Computed values

HSE06+D3 predicts that C4H6O2 (space group P21/c) (at 6 GPa) has a theoretical band-gap energy of 6.53 eV.
r2SCAN+D3(BJ) predicts that C<sub>10</sub>Br<sub>8</sub>N<sub>2</sub> (space group P2<sub>1</sub>/c, #14) has an average distance from the Br site to its first coordination shell of 1.945 Å.
HSE06+D3 gives ordered SbGaS<sub>0.5</sub>Se<sub>2.5</sub> (space group Cm, #8) (under uniaxial strain of +1.5% in the [001] direction, other dimensions fixed) a theoretical band-gap energy of 0.92 eV.
PBEsol predicts that CaMgCo<sub>4</sub> (space group F-43m, #216) (uniaxial strain ε = +0.75% along [001]) has an electronic DOS in a window of about ±0.2 eV centered on the Fermi energy of 1.220 states/eV per atom, a spin polarization near E<sub>F</sub> of -73.83 %, a maximum spin magnetic moment on a single atom of 1.483 μ_B, a magnetocrystalline anisotropy per atom (positive favours an easy axis over an easy plane) of 0.012 meV/atom, a magnetocrystalline anisotropy energy density (positive for an easy axis) of 0.134 MJ/m³ and a μ<sub>orb</sub> of the most magnetic element of 0.096 μ_B.
When unstrained WC (P-6m2) is measured, the volume is 10.32 Å³/atom (diffraction). r2SCAN gives delta-WC (uniaxial strain ε = +3% along [11-20]) a V/N of 10.6 Å³/atom.
r2SCAN predicts that Co<sub>3</sub>RhAl<sub>4</sub> (space group Im-3m, #229) has an electronic DOS in a window of about ±0.2 eV centered on the Fermi energy of 0.361 states/eV per atom, a polycrystalline shear modulus in the Voigt-Reuss-Hill approximation of 130.8 GPa, an isotropic Young's modulus in the Voigt–Reuss–Hill (VRH) scheme of 322.7 GPa, a C<sub>11</sub> of 341.4 GPa, a C<sub>12</sub> of 131.9 GPa and a C<sub>44</sub> of 151.8 GPa.
MACE-MPA-0 (machine-learned potential) gives Bi<sub>3</sub>AlO (space group Pm-3m, #221) a lowest Γ-point phonon frequency excluding acoustic modes (imaginary reported as negative) of -67.90 cm⁻¹.
RS-DDH predicts that CO<sub>2</sub> phase III (pressurized to 2 GPa) has a theoretical minimum direct energy gap of 12.07 eV.
PBEsol gives ordered WS<sub>0.5</sub>Se<sub>1.25</sub>Te<sub>0.25</sub> (space group P3m1, #156) a theoretical band-gap energy of 0.33 eV.
r2SCAN predicts that SrMg2Au2Pb2 (space group R-3m) has a V/N of 24.8 Å³/atom.
DD-RSH-CAM gives CaMgSn<sub>2</sub>P<sub>4</sub> (space group I-4, #82) a theoretical band-gap energy of 1.94 eV.
PBEsol+DMFT gives ordered CrTa<sub>0.5</sub>Nb<sub>0.5</sub>C<sub>2</sub> (space group R-3m, #166) (ordering with R-3m symmetry, 20% of pairs unlike) a largest paramagnetic-state d-shell local moment at long times of 1.167 μ_B, a largest instantaneous d-shell magnetic moment of 2.211 μ_B and a quasi-particle mass in units of the bare band mass of 2.242.
PBEsol predicts that Ir<sub>6</sub>LiAl<sub>5</sub> (space group Cmmm, #65) has an electronic DOS in a window of about ±0.4 eV centered on the Fermi energy of 0.206 states/eV per atom.
GFN1-xTB (tight binding) predicts that ordered ZrS<sub>1.5</sub>Se<sub>0.5</sub> (space group Fmm2, #42) (pressurized to 12 GPa) has an electronic DOS in a window of about ±0.2 eV centered on the Fermi energy of 1.036 states/eV per atom.
SevenNet-0 (machine-learned potential) gives Pt<sub>2</sub>Cu<sub>3</sub> (space group I4/mmm, #139) (remark: without LO-TO splitting) a maximum zone-center phonon frequency (no LO-TO splitting) of 248 cm⁻¹.
BEEF-vdW predicts that In<sub>3</sub>Se<sub>4</sub> (space group R-3m, #166) has an electronic DOS in a window of about ±0.2 eV centered on the Fermi energy of 0.183 states/eV per atom.